First-principles data

DFT-PBE gives MnP-type ZrTe [Pnma] (+0.5% uniaxial strain along [100]) an atomic volume of 24.6 Å³ per atom. Experimentally, unstrained ZrTe (Pnma) has a volume of 24.20 Å³/atom (293 K, diffraction).
DFT-r2SCAN gives the tungsten molybdenum palladium silicide WMoPdSi3 [Amm2] an atomic volume of 14.1 Å³ per atom.
PBEsol+D3(BJ) predicts that CuGaSTe [R3m] (+2% uniaxial deformation along [0001]) has an atomic volume of 22.2 Å³ per atom.
PBE+D3(BJ) predicts that Bi2SbTe3 [P3m1] (-2% (0001) biaxial strain) has an atomic volume of 32.2 Å³ per atom.